orthorhombic Y4ZnGa3 in #25, Li_{Ga} (site 3 of 3), 1-in-12 replacement; DFT-r2SCAN; density of states N(E) averaged over approximately EF ± 0.4 eV 0.881 states/eV per atom
trigonal Sc2Ir3Zn in #164, (10-10) slab, t_film = 11.5 Å; DFT-HSE06; density of states N(E) averaged over approximately EF ± 0.2 eV 0.363 states/eV per atom
hexagonal CaScB4 in #191, (11-20) slab, t_film = 7.9 Å; DFT-HSE06; density of states N(E) averaged over approximately EF ± 0.2 eV 0.205 states/eV per atom
rhombohedral titanium dichloride in #160, atomically thin sheet, 3-layer slab; DFT (LDA); VBM depth below vacuum 4.47 eV
CaAl2Si2-type BaMg2As2 in P-3m1, (11-20) surface, 11.2 Å film; r2SCAN+rVV10; specific surface energy 0.87 J/m²
trigonal CsNaCd2Sb2 in #164, Bi_{Sb}, 1-in-8 replacement; r2SCAN+SOC; density of states N(E) averaged over approximately EF ± 0.4 eV 0.069 states/eV per atom
Ti6CN2O3 in C2/m, (100) surface, 12.8 Å film; MACE-MPA-0 (machine-learned potential); specific surface energy 1.23 J/m²
CaNi2Ga in P63/mmc, (10-10) surface, 3.5 Å film; DFT-PBEsol; vacuum work function 3.10 eV
hexagonal TaNi6Zn in #187, Zn_{Ni}⁰ (site 1 of 2), supercell size: 24 atoms; DFT-HSE06 (remark: doubtful: the average over energy may be far from the value at the Fermi level itself, and can even change the other way); density of states N(E) averaged over approximately EF ± 0.4 eV 0.312 states/eV per atom
Y2Ga3Al3 in R-3m, (0001) surface, 9.3 Å film; DFT-r2SCAN; mean distance to the closest neighbouring atom 2.809 Å; film thickness measured between the outermost atomic centers 6.818 Å; min. internuclear distance 2.737 Å
demicheleite-(I) (BiSI) in Pnma; r2SCAN+D3(BJ); calculated largest eigenvalue gap in the neighborhood of the Fermi level 2.110 eV; calculated gap between the highest occupied and lowest unoccupied levels 2.110 eV; vs experiment: band gap 1.59 eV
Nb2Ru, thin (001)-oriented layer, thickness ~10 Å, Ta replacing the outermost Nb atoms; MS0; density of states N(E) averaged over approximately EF ± 0.2 eV 1.358 states/eV per atom
tetragonal germanium ditelluride in #122; DFT (LDA); atomic volume 30.8 A^3/atom
tetragonal Ti3MnPd4 in #123, (110) slab, t_film = 6.5 Å; DFT-PBEsol; specific surface energy 2.00 J/m²
VCo3Si5 in I-4m2, Pd substituting for Co (next to 8 Si), 1 in 12; DFT-r2SCAN; density of states N(E) averaged over approximately EF ± 0.4 eV 0.287 states/eV per atom
Ba2PtAuAl4 in Amm2, (010) surface, 8.5 Å film; DFT-PBEsol; density of states N(E) averaged over approximately EF ± 0.2 eV 0.565 states/eV per atom
monoclinic In2Se5 in #12; r2SCAN+D4; calculated bandgap 1.08 eV
monoclinic Sb6S4Te5 in #12, atomically thin sheet, 1-layer slab; HSE06+D3; calculated bandgap 1.05 eV
cubic Sc6In2N in #225; DFT-PBEsol; lowest Γ-point phonon frequency excluding acoustic modes (imaginary reported as negative) 106.6 cm^-1
tetragonal EuGa2Al2 in #139; DFT-r2SCAN; atomic volume 19.9 A^3/atom
monoclinic TiVSn2S8 in #10, atomically thin sheet, 2-layer slab; r2SCAN+D3(BJ) (remark: doubtful: the cells may differ in a second way, such as a distortion that only some of them made, so their differences needn't come from the stated change); vacuum work function 6.25 eV
monoclinic Sr2Na4Se3S in #8; BEEF-vdW; E_mix (ref. SrNa2S2 and SrNa2Se2, both P-3m1) 4.504 meV per atom
monoclinic Ba2Cu3VS6 in #15; DFT-PBEsol; formation enthalpy -1.13 eV/atom
tetragonal BaAgSeF in #129; DFT (LDA); calculated largest eigenvalue gap in the neighborhood of the Fermi level 1.184 eV; calculated gap between the highest occupied and lowest unoccupied levels 1.184 eV
tetragonal Zr5VRu4 in #123; SevenNet-0 (machine-learned potential) (remark: not the ground state); atomic volume 17.7 A^3/atom
orthorhombic Au4CuGa in #65, (010) slab, t_film = 10.9 Å; DFT-PBEsol; density of states N(E) averaged over approximately EF ± 0.2 eV 0.350 states/eV per atom
hexagonal ScInAl in #187, In_{Sc}⁰, supercell size: 36 atoms; DFT-PBEsol; density of states N(E) averaged over approximately EF ± 0.4 eV 0.453 states/eV per atom
tetragonal RbCuFCl2 in #140, (100) slab, t_film = 7.3 Å; DFT-PBEsol (remark: doubtful: the k-mesh, or the interpolation on it, may be too coarse); density of states N(E) averaged over approximately EF ± 0.2 eV 0.198 states/eV per atom
tetragonal Zr2Co2Cu in #127, (101) slab, t_film = 12.2 Å; optB88-vdW; vacuum work function 3.30 eV
monoclinic PbBiO2F in #11, (100) slab, t_film = 12.3 Å; SevenNet-l3i5 (machine-learned potential); specific surface energy 0.26 J/m²
trigonal Fe2Ni7 in #162, (0001) slab, t_film = 12.0 Å; BEEF-vdW (remark: doubtful: it includes the strain energy of another functional's geometry); specific surface energy 1.81 J/m²
Au3Sn4, (100) film, about 8 Å thick (on the ordered crystal's own axes), with Bi for the outermost Sn; DFT-PBEsol; mean distance to the closest neighbouring atom 2.778 Å; thickness d from the bottommost to the topmost atom 6.725 Å; substituent–host nearest-neighbor distance in the film 2.861 Å